crystal & space group & case & functional & bulk modulus [GPa] & experiment \\
\hline
Ca₃Se₂Te₃Y₂ & R3m & - & r2SCAN+rVV10 & 56 & - \\
B₉OsRe₃Ru₂ & P6₃mc & - & DFT (r2SCAN) & 346 & - \\
O₅Tl₅V & P1 & no spin & r2SCAN+rVV10 & 21 & - \\
Ni₃Si & P6₃/mmc & - & DFT (r2SCAN) & 240 & - \\
Bi₂KO₆Rb & Fm3̄m & - & DFT (r2SCAN) & 103 & - \\
BiO₂Rb & C2/c & - & DFT (r2SCAN) & 28 & - \\
BaGa₂LiN₂NaO₂ & P2/m & - & DFT (LDA) & 106 & - \\
OSn & R3 & - & r2SCAN+rVV10 & 35 & OSn (P4/nmm): bulk modulus = 35 GPa (powder, energy-dispersive X-ray diffraction under pressure) \\
IrO₆Sn₂ & P4₂/mnm & - & DFT (r2SCAN) & 229 & - \\
Hf₃O₈Zr & P1̄ & - & DFT (r2SCAN) & 236 & - \\
Al₃Ba₃N₅ & P2₁3 & - & DFT (r2SCAN) & 73 & - \\
Cu₂Nb₃O₁₁Ta & C2/c & - & r2SCAN+U & 178 & - \\
ErSSi & P3m1 & - & DFT (r2SCAN) & 103 & - \\
GeO₅Sm₂ & P2₁/c & - & DFT (r2SCAN) & 132 & - \\
monoclinic LaO₄Ta & - & - & DFT (r2SCAN) & 140 & - \\
CoPt₂ & P3̄m1 & - & DFT (r2SCAN) & 234 & - \\
Co₂SnTeTi₂ & P4̄m2 & - & r2SCAN+rVV10 & 153 & - \\
Cu₇Mn & I4/mmm & - & DFT (r2SCAN) & 149 & - \\
AsO₃Sb & P2₁/c & - & r2SCAN+rVV10 & 19 & - \\
Ga₃Ni₃Sc₁₄ & P4₂/nmc & - & DFT (r2SCAN) & 76 & - \\
AlAs₄GaGeHg & P4̄2₁m & - & DFT (r2SCAN) & 68 & - \\
Ba₂CeGeO₆ & Fm3̄m & - & DFT-PBEsol & 150 & - \\
KRbTe₂ & P6̄2m & - & r2SCAN+rVV10 & 15 & - \\
Ni2(SO4)3 & R-3 & - & r2SCAN+U & 41 & - \\